DFT results

Formula, Space group, Case, Method, Remark, Result, experimental value
Cs2KMnF6, Fm-3m, -, B3LYP, -, theoretical direct gap E_g^dir 3.78 eV, -
kagome CsTi3Bi5, -, -, r2SCAN, -, B_0 26 GPa, -
CaO (calcium oxide), -, -, r²SCANh, -, volume 14 Å^3/atom, "volume = 13.97 Å³/atom (293 K, diffraction)"
LiH, Fm-3m, -, r²SCAN+D3, -, orientation-averaged shear modulus G 48.8 GPa; effective isotropic Young modulus Y 103 GPa; effective isotropic Poisson ratio 0.0547; C11 94.1 GPa; C12 10.8 GPa; C13 10.8 GPa, "shear modulus = 35.6 GPa (polycrystal, 298 K, 7Li isotope, ultrasound), Young's modulus = 77.6 GPa (powder, ultrasonic pulse-echo), Poisson's ratio = 0.089 (polycrystal, 298 K, 7Li isotope, Voigt average of single-crystal constants, ultrasound), C11 = 63.6 GPa (single crystal, ultrasonic sound velocity), C12 = 14.76 GPa (single crystal, 298 K, natural Li isotopes, adiabatic)"
alpha-lithium iridate, -, -, vdW-DF2, -, volume 10 Å^3/atom, -
Tl2S, R3, on the r2SCAN+rVV10 structure, HSE06, -, theoretical band gap 1.4 eV, "band gap = 1.12 eV (anti-CdI2-type superstructure, optical absorption)"
alpha-NbO2, I41/a, -, B3LYP, -, B_0 226 GPa, "bulk modulus = 235.42 GPa (tetragonal, 296 K, adiabatic, Hill average from single-crystal constants, ultrasonic pulse)"
garnet-type Co3Al2Si3O12, -, -, RPBE, -, formation energy per atom -2.0 eV/atom, -
triclinic copper tungstate, "P-1, no. 2", -, r2SCAN, -, B_0 117 GPa, "bulk modulus = 139 GPa (triclinic cuproscheelite, high-pressure powder x-ray diffraction)"
YGa, "Cmcm, no. 63", -, r²SCANh, -, net spin moment 0.1 μB/atom, -
hP12-tungsten diboride, "P63/mmc, no. 194", -, r²SCANh, -, C33 764 GPa; C44 254 GPa; C66 248 GPa, -
YbVO4 (ytterbium orthovanadate), "I41/amd, no. 141", -, LDA, "the same as without the splitting, since it is a metal in LDA", highest Γ-point phonon frequency including LO-TO splitting 914 1/cm, -
6H-perovskite Ba3MgSb2O9, -, -, "r²SCAN, corrected for spin-orbit coupling", -, theoretical band gap 3.8 eV, -
La2Zr2O7 (lanthanum zirconate), "Fd-3m, no. 227", -, BLYP, -, volume 15 Å^3/atom, volume = 14.26 Å³/atom (diffraction)
Ca3WO6 (tricalcium tungstate), "P21/c, no. 14", -, LDA, -, theoretical band gap 3.2 eV, "band gap = 3.6 eV (powder, diffuse reflectance)"
L12 FeNi3, "Pm-3m, no. 221", -, optB88-vdW, -, volume 11 Å^3/atom, volume = 11.14 Å³/atom (diffraction)